Simulation summary

compound	symmetry	system	functional	remark	result	expt.
tetragonal LaNi$_{2}$P$_{2}$(100)	I4/mmm	6.0 Å film	DFT (PBE)	-	WF 3.85 eV	-
rhombohedral Pb$_{2}$SSe(11-20)	R-3m	4.2 Å film	revPBE	doubtful: it includes the strain energy of another functional's geometry	surface energy per unit area 0.10 J/m²	-
cubic Cr$_{3}$CuC	Pm-3m	-	DFT (PBEsol)	-	unit-cell edge length a 3.774 Å; calculated density 7.156 g/cm3; average nearest-neighbor distance 2.043 Å; C–neighbour distance averaged over the 6 closest atoms 1.887 Å	-
hexagonal NaAu$_{2}$	P6$_{3}$/mmc	-	DFT (PBE)	-	calculated density 11.00 g/cm3; average nearest-neighbor distance 2.946 Å; unit-cell edge length a 5.600 Å; c 9.269 Å; Na–neighbour distance averaged over the 16 closest atoms 3.333 Å	-
thenardite (sodium sulfate)	Fddd	(001) surface plane, 6.2 Å film	DFT (PBE)	-	surface energy per unit area 0.29 J/m²	-
SiGe	Cm	Bi substituting for Ge (site 3 of 6), 1 in 18	DFT-LDA	doubtful: it includes the strain energy of another functional's geometry	substitution energy E$_{sub}$ 1.16 eV	-
rhombohedral KLiTa$_{2}$O$_{6}$	R3	-	DFT (PBEsol)	-	unit-cell edge length a 5.526 Å; c 13.85 Å; calculated density 6.854 g/cm3; average nearest-neighbor distance 2.006 Å; Ta–neighbour distance averaged over the 6 closest atoms 1.987 Å	-
rhombohedral KYS$_{2}$	R-3m	-	PET-MAD-S 1.6 (machine-learned potential)	-	V/N 25.9 A^3/atom	volume = 25.54 Å³/atom (293 K, diffraction)
orthorhombic Mg$_{6}$SiGe$_{2}$	Immm	neutral Si interstitial, 36-atom cell	DFT (PBEsol)	-	largest atomic shift in the host crystal 0.117 Å	-
WSSe	C2/m	-	rev-vdW-DF2	-	V/N 19.6 A^3/atom	-
monoclinic AuCu$_{3}$Sn$_{4}$(010)	C2/m	6.4 Å film	DFT (PBE)	-	average nearest-neighbor distance 2.636 Å; film thickness (nucleus to nucleus) 4.414 Å; shortest nearest-neighbor distance 2.514 Å	-
TiAl2	I41/amd	-	DFT (PBE)	-	N(E) within ~0.4 eV of E$_{F}$ 0.449 states/eV per atom	-
hexagonal TiSiC$_{2}$	P6$_{3}$mc	-	HSE03	-	calculated widest gap in the density of states around E$_{F}$ 1.458 eV; calculated highest occupied to lowest unoccupied eigenvalue gap 1.458 eV	-
hexagonal TiSSe	P-6m2	Se-site Sb, 1 in 8	PBE+D3(BJ)	-	substitution energy E$_{sub}$ 1.09 eV	-
monoclinic nickel monoaluminide(100)	C2/m	21.4 Å film	SevenNet-0 (machine-learned potential)	-	surface energy per unit area 1.88 J/m²	-
monoclinic HfZr$_{2}$TiS$_{4}$O$_{4}$	C2	-	r2SCAN meta-GGA	doubtful: it includes the strain energy of another functional's geometry	formation energy per atom -2.43 eV per atom	-
β-Si3N4	P63/m	-	HSE06@PBE	-	calculated band gap 5.72 eV	Si3N4 (amorphous): band gap = 5.0 eV (298 K)
monoclinic Y$_{2}$Sc$_{3}$N$_{5}$	C2/m	neutral Sc vacancy (site 1 of 2), 30-atom cell, from the pure elements	MACE-MPA-0 (machine-learned potential)	-	formation enthalpy 7.66 eV	-
trigonal BaSr$_{2}$Ti$_{3}$O$_{9}$	P-3m1	-	r2SCAN meta-GGA	-	calculated density 5.444 g/cm3; average nearest-neighbor distance 2.126 Å; unit-cell edge length a 5.570 Å; c 6.815 Å; Ba–neighbour distance averaged over the 12 closest atoms 2.798 Å; Sr–neighbour distance averaged over the 12 closest atoms 2.777 Å	-
monoclinic GeSSe	P2$_{1}$/m	2D slab, 1 layer	PBE+D3(BJ)	-	conduction band minimum below the vacuum level 5.63 eV	-
monoclinic Mg$_{3}$Zn$_{4}$CdS$_{8}$	Pm	-	DFT-LDA	-	formation energy per atom -1.08 eV per atom	-
monoclinic Sn$_{3}$GeS$_{6}$Se$_{2}$	C2/m	-	PET-OMAD-S (machine-learned potential)	-	bulk modulus K 41 GPa	-
cubic GaAl$_{3}$N$_{4}$	P-43m	neutral Al vacancy, 32-atom cell	HSE06@PBE	-	calculated widest gap in the density of states around E$_{F}$ 2.523 eV; calculated highest occupied to lowest unoccupied eigenvalue gap 1.195 eV; total spin magnetic moment of the cell 3 μ_B; max. atomic spin moment m$_{s}$ 0.224 μ_B	Al0.75Ga0.25N (alloy, wurtzite, P63mc): band gap = 5.25 eV (film, 300 K, deep-UV photoluminescence)
monoclinic In$_{4}$AlSb$_{5}$	Cm	-	r2SCAN meta-GGA	-	CBM effective mass 0.03 m_e	-